Q: What does PBEsol give for InBN$_{2}$ (P3m1, no. 156) (remark: doubtful)?
A: The mean electronic dielectric constant ε$_{∞}$ is 8.118 and the polarization-averaged long-wavelength refractive index is 2.849.

Task: estimate the PBE result for Y2Sc3In3N8 (Cmm2) (remark: doubtful).
Answer: mean electronic dielectric constant ε$_{∞}$ 9.641

Task: estimate the r2SCAN+D3(BJ) result for ScGaYAlN$_{4}$ (Pm, no. 6).
Answer: mean electronic dielectric constant ε$_{∞}$ 5.757 and polarization-averaged long-wavelength refractive index 2.399

Q: What does PBE give for Sn$_{2}$GeSiO$_{8}$ (Pm, no. 6) (remark: doubtful)?
A: The mean electronic dielectric constant ε$_{∞}$ is 4.412.

Task: estimate the PBEsol result for LuGaO$_{3}$ (R3c, no. 161).
Answer: mean electronic dielectric constant ε$_{∞}$ 4.331

Task: estimate the PBE+D3(BJ) result for TaNbBr5Cl3 (P1) (remark: doubtful).
Answer: mean electronic dielectric constant ε$_{∞}$ 5.010

Task: estimate the PBE result for Sc3In2N5 (Immm) (remark: doubtful).
Answer: mean electronic dielectric constant ε$_{∞}$ 9.611 and polarization-averaged long-wavelength refractive index 3.100

Task: estimate the PBEsol result for Na$_{3}$YIn$_{2}$S$_{6}$ (C2/m, no. 12).
Answer: mean electronic dielectric constant ε$_{∞}$ 5.887 and polarization-averaged long-wavelength refractive index 2.426

Task: estimate the PBEsol result for GaIn$_{3}$O$_{6}$ (R3, no. 146).
Answer: mean electronic dielectric constant ε$_{∞}$ 4.964 and polarization-averaged long-wavelength refractive index 2.228

Q: What does PBEsol give for BiOI (Pnma)?
A: The mean electronic dielectric constant ε$_{∞}$ is 8.203 and the polarization-averaged long-wavelength refractive index is 2.864.

Q: What does PBE give for cubic cesium silver indium chloride (remark: doubtful)?
A: The mean electronic dielectric constant ε$_{∞}$ is 3.916 and the polarization-averaged long-wavelength refractive index is 1.979.

Q: What does PBEsol give for AlInB$_{2}$O$_{6}$ (R$\bar{3}$, no. 148)?
A: The mean electronic dielectric constant ε$_{∞}$ is 3.517, the polarization-averaged long-wavelength refractive index is 1.875 and the optical anisotropy Δn (n$_{e}$ − n$_{o}$) is -0.105.

Q: What does PBEsol give for Al2 Lu1 O6 Y1 (No. 155)?
A: The mean electronic dielectric constant ε$_{∞}$ is 4.189, the polarization-averaged long-wavelength refractive index is 2.047 and the optical anisotropy Δn (n$_{e}$ − n$_{o}$) is -0.047.

Task: estimate the PBEsol result for Ca$_{3}$AsPO$_{8}$ (R3m, no. 160).
Answer: mean electronic dielectric constant ε$_{∞}$ 3.411, polarization-averaged long-wavelength refractive index 1.847 and optical anisotropy Δn (n$_{e}$ − n$_{o}$) 0.019

Q: What does PBEsol give for chalcopyrite lithium aluminum telluride?
A: The mean electronic dielectric constant ε$_{∞}$ is 6.302, the polarization-averaged long-wavelength refractive index is 2.510 and the optical anisotropy Δn (n$_{e}$ − n$_{o}$) is 0.066.

Q: What does PBE give for Al3InSbAs3 (R3m) (remark: doubtful)?
A: The mean electronic dielectric constant ε$_{∞}$ is 12.62.

Q: What does PBEsol give for InGaAl₂Sb₄ (#121) (remark: doubtful)?
A: The mean electronic dielectric constant ε$_{∞}$ is 16.51 and the polarization-averaged long-wavelength refractive index is 4.063.

Task: estimate the PBE result for TiGeO$_{4}$ (I4$_{1}$md, no. 109).
Answer: mean electronic dielectric constant ε$_{∞}$ 6.287 and polarization-averaged long-wavelength refractive index 2.507

Task: estimate the PBE+D4 result for BaSrNF (R3m, no. 160).
Answer: mean electronic dielectric constant ε$_{∞}$ 5.184 and polarization-averaged long-wavelength refractive index 2.277

Q: What does PBEsol give for Cu3AgI4 (P-43m) (remark: doubtful)?
A: The mean electronic dielectric constant ε$_{∞}$ is 6.455 and the polarization-averaged long-wavelength refractive index is 2.541.

In experiments on KO3Br (R3m), the refractive index is 1.678 (powder, at 589 nm, in the basal plane, grain immersion).
Q: What does r2SCAN+D3(BJ)-ATM give for KO3Br (R3m)?
A: The mean electronic dielectric constant ε$_{∞}$ is 2.818, the polarization-averaged long-wavelength refractive index is 1.679 and the optical anisotropy Δn (n$_{e}$ − n$_{o}$) is -0.135.

Task: estimate the PBE result for TiSiO4 (Cmmm) (remark: doubtful).
Answer: mean electronic dielectric constant ε$_{∞}$ 5.741

Task: estimate the PBE result for Al$_{4}$As$_{3}$P (P$\bar{4}$3m, no. 215).
Answer: mean electronic dielectric constant ε$_{∞}$ 9.150, polarization-averaged long-wavelength refractive index 3.025 and optical anisotropy Δn (n$_{e}$ − n$_{o}$) 0.000

Experiment gives CsCl (Pm-3m) an electronic permittivity of 2.6 (CsCl type, infrared reflectivity oscillator fit) and a refractive index of 1.6418 (at 589 nm).
Task: estimate the PBE result for B2 cesium chloride.
Answer: mean electronic dielectric constant ε$_{∞}$ 2.921, polarization-averaged long-wavelength refractive index 1.709 and optical anisotropy Δn (n$_{e}$ − n$_{o}$) 0.000

Q: What does PBEsol give for Al$_{2}$PAs (Pmn2$_{1}$, no. 31) (remark: doubtful)?
A: The mean electronic dielectric constant ε$_{∞}$ is 8.942.

Task: estimate the PBEsol result for luzonite-type InGa$_{3}$N$_{4}$ (remark: doubtful).
Answer: mean electronic dielectric constant ε$_{∞}$ 7.191 and polarization-averaged long-wavelength refractive index 2.682

Task: estimate the PBEsol result for TiC$_{2}$O$_{6}$ (C222, no. 21).
Answer: mean electronic dielectric constant ε$_{∞}$ 3.916

Experiment gives ZnGeN2 (alloy, P63mc) a refractive index of 2.35 (film, at 632.8 nm, rutile prism coupling).
Task: estimate the PBE result for ZnGeN2 (P21/c).
Answer: mean electronic dielectric constant ε$_{∞}$ 5.974 and polarization-averaged long-wavelength refractive index 2.444

Task: estimate the PBEsol+D3(BJ) result for Al$_{3}$BN$_{4}$ (P$\bar{4}$3m, no. 215).
Answer: mean electronic dielectric constant ε$_{∞}$ 4.912

Task: estimate the PBEsol result for NaAgRe$_{2}$O$_{8}$ (I$\bar{4}$, no. 82).
Answer: mean electronic dielectric constant ε$_{∞}$ 4.163, polarization-averaged long-wavelength refractive index 2.040 and optical anisotropy Δn (n$_{e}$ − n$_{o}$) 0.040

Task: estimate the PBEsol result for ZnGeO$_{2}$ (Pm, no. 6).
Answer: mean electronic dielectric constant ε$_{∞}$ 5.175 and polarization-averaged long-wavelength refractive index 2.275

As measured, CdCO3 (R-3c) has a refractive index of 1.828 (calcite type, at 589 nm, in the basal plane).
Task: estimate the PBEsol result for calcite-type cadmium carbonate.
Answer: mean electronic dielectric constant ε$_{∞}$ 3.387, polarization-averaged long-wavelength refractive index 1.840 and optical anisotropy Δn (n$_{e}$ − n$_{o}$) -0.256